First-principles data

AuKS₂ (space group Pmmm)
functional: DFT-LDA
volume: 24.1 Å³ per atom

AlMo₅ (space group Cmmm)
functional: PET-OMat-S (machine-learned potential)
volume: 15.6 Å³ per atom

CuPd (space group R3̄m)
functional: DFT (PBEsol)
volume: 13.1 Å³ per atom
observed: CuPd (Pm-3m): volume 13.34 Å³/atom (diffraction)

L12 Ni3Fe (space group Pm-3m), -1% uniaxial strain along [110]
functional: SevenNet-0 (machine-learned potential)
volume: 11.0 Å³ per atom
observed: unstrained Ni3Fe (Pm-3m): volume 11.14 Å³/atom (diffraction)

ordered Sn₀.₆Si₀.₃Ge₀.₁ (space group R3m), at 4.5 GPa
functional: PET-OMAD-S (machine-learned potential)
volume: 26.6 Å³ per atom

CdRh2 (space group Fd-3m)
functional: OFR2
volume: 16.0 Å³ per atom

AgHg2GaSe3S (space group Cm)
functional: DFT (r2SCAN)
volume: 26.2 Å³ per atom

As₂Ga₃InP₂ (space group R3m)
functional: WC
volume: 23.2 Å³ per atom

Mg4Au4Al3Ga (space group P-43m)
functional: DFT (PBEsol)
volume: 19.7 Å³ per atom

Ac₂H₄S₂Sr (space group I4/mmm)
functional: SevenNet-0 (machine-learned potential)
volume: 19.2 Å³ per atom

AgPd₂Zn (space group Fm3̄m)
functional: GAM
volume: 16.3 Å³ per atom

CHf₃O₂ (space group Immm), -2% biaxial strain in the (001) plane
functional: CHGNet 0.3.0 (machine-learned potential)
volume: 12.3 Å³ per atom

Ag₂AuIn (space group I4/mmm)
functional: DFT (PBEsol)
volume: 17.8 Å³ per atom

A-type yttrium oxide, at 8 GPa
functional: PET-OMat-S (machine-learned potential)
volume: 13.0 Å³ per atom
observed: Y2O3 (Ia-3) at ambient pressure: volume 14.81 Å³/atom (diffraction)

PdSnF6 (space group R-3), +0.75% biaxial strain in the (0001) plane
functional: DFT (PBEsol)
remark: doubtful: two programs disagree under PBEsol
volume: 16.1 Å³ per atom

NbNi₂TiZn₂ (space group P3̄m1)
functional: DFT-LDA
volume: 12.7 Å³ per atom

AsGaIn₄Sb₄ (space group R3m), at 3 GPa
functional: hybrid DFT (HSE06)
volume: 30.8 Å³ per atom

CrInO₂ (space group R3̄m)
functional: DFT (PBEsol)
volume: 12.6 Å³ per atom

AlSi₂Y₂ (space group Immm)
functional: DFT-LDA
volume: 19.3 Å³ per atom
observed: volume 20.17 Å³/atom (diffraction)

ordered Hf₀.₅Zr₀.₅S₂ (space group P3̄m1), +1.5% biaxial strain in the (0001) plane
functional: r2SCAN+D3(BJ)
volume: 23.0 Å³ per atom

CoNiZn₂ (space group P4/mmm)
functional: hybrid DFT (HSE06)
volume: 11.6 Å³ per atom

MoRu₂Si (space group P4/mmm)
functional: r2SCAN+SOC
volume: 13.4 Å³ per atom

ordered ZnTe₀.₂₅Se₀.₇₅ (space group Cm)
functional: MACE-MPA-0 (machine-learned potential)
remark: doubtful: this method may have relaxed the cell to another structure than the given one
volume: 28.8 Å³ per atom

Co₂GaGe₂ (space group P3̄m1)
functional: hybrid DFT (HSE06)
volume: 13.3 Å³ per atom